Simulation summary

* In1 Pt1 Si1 (space group Pnma): MACE-MPA-0 (machine-learned potential) volume 18.1 Å³/atom
* Hf4 N3 (space group C2/m), -3% biaxial strain in the (001) plane: r2SCAN+D3(BJ)-ATM volume 12.7 Å³/atom
* gold (space group Fm-3m), -0.75% biaxial strain in the (111) plane: r²SCAN volume 17.5 Å³/atom [observed: unstrained Au (Fm-3m): volume 16.88 Å³/atom (293 K, diffraction)]
* Fe1 Pd2 Rh1 (space group P4/mmm): PET-OMat-S (machine-learned potential) volume 14.3 Å³/atom
* AgGaTe2 (space group I-42d): GGA-PBEsol volume 29.8 Å³/atom [observed: volume 29.51 Å³/atom (diffraction)]
* CaMgCu2As2 (space group P-3m1): r²SCAN volume 18.1 Å³/atom
* chalcopyrite CuGaTe2 (space group I-42d), -0.5% uniaxial strain along [110]: r²SCAN volume 27.3 Å³/atom
* Ba1 Bi1 O6 Pb1 Sn1 (space group F-43m): MACE-MPA-0 (machine-learned potential) volume 15.8 Å³/atom
* C4 Ge5 Si7 (space group Pm), at 10 GPa: r²SCAN volume 14.5 Å³/atom
* Bi8 Te3 (space group R-3m): GFN1-xTB (tight binding) volume 32.4 Å³/atom
* Al1 Fe14 Si1 (space group Cmmm): r²SCAN (remark: doubtful) volume 11.8 Å³/atom
* Co1 Fe1 Hf8 Zn2 (space group I4/mmm): r²SCAN volume 18.6 Å³/atom
* Cs1 Li2 Rb1 Te2 (space group P4mm): LDA volume 31.1 Å³/atom
* Al3 Co4 Nb1 (space group P4/mmm): MACE-MPA-0 (machine-learned potential) volume 12.3 Å³/atom
* Nb2Co5NiAl4 (space group I4/mmm): r²SCAN volume 12.2 Å³/atom
* cobalt (space group Pm-3n): SevenNet-l3i5 (machine-learned potential) volume 11.1 Å³/atom [observed: Co (Fm-3m): volume 11.17 Å³/atom (diffraction)]
* Ca2 Hf1 O6 Ti1 (space group I4/m), +0.8% uniaxial strain along [100]: SevenNet-0 (machine-learned potential) volume 12.4 Å³/atom
* K3 Nb1 O2 S1 Se1 (space group Cmc2_1): HSE volume 29.1 Å³/atom
* C10H8I2N2Pt (space group C2/c), at 6 GPa: r2SCAN+D3(BJ) volume 10.3 Å³/atom [observed: C10H8I2N2Pt (C2/c) at ambient pressure: volume 13.24 Å³/atom (295 K, diffraction)]
* Ca3HfTiO7 (space group I4mm), at 16 GPa: SevenNet-l3i5 (machine-learned potential) volume 12.2 Å³/atom
* Ir1 Sn1 (space group R-3m): GGA-PBEsol volume 17.5 Å³/atom [observed: Ir1 Sn1 (P63/mmc): volume 19.05 Å³/atom (diffraction)]
* Co1 Ga1 V2 (space group Immm): r²SCAN volume 12.3 Å³/atom
* Co9 Fe2 Pd1 (space group P3m1): MACE-MPA-0 (machine-learned potential) volume 11.7 Å³/atom
* HfTiIr4Zn2 (space group I-4m2), +0.8% biaxial strain in the (001) plane: r²SCAN volume 14.9 Å³/atom
* Li1 Na1 O4 S1 (space group I-4): B1WC volume 13.5 Å³/atom [observed: Li1 Na1 O4 S1 (P31c): volume 11.83 Å³/atom (296 K, diffraction)]
* Al6 As1 P5 (space group Cm), -2% uniaxial strain along [001]: PET-MAD-S 1.6 (machine-learned potential) volume 20.7 Å³/atom
* Ir4 Nb5 Pd1 (space group P4/mmm): PET-MAD-S 1.6 (machine-learned potential) volume 16.0 Å³/atom
* Ge2 N2 O1 (space group Imm2), +1% biaxial strain in the (100) plane: MACE-MPA-0 (machine-learned potential) volume 14.4 Å³/atom [observed: unstrained Ge2 N2 O1 (Cmc21): volume 13.68 Å³/atom (diffraction)]
* Ge8S3Se4Te (space group P4/mmm): GGA-PBEsol volume 21.2 Å³/atom
* Al5 Cu2 Ir2 Ni1 (space group Cm), +3% biaxial strain in the (010) plane: GGA-PBEsol volume 14.7 Å³/atom
* As1 B1 Nb1 O1 (space group P4/nmm): MACE-MPA-0 (machine-learned potential) volume 12.8 Å³/atom
* N3 P5 Sn4 (space group R3): OFR2 volume 16.9 Å³/atom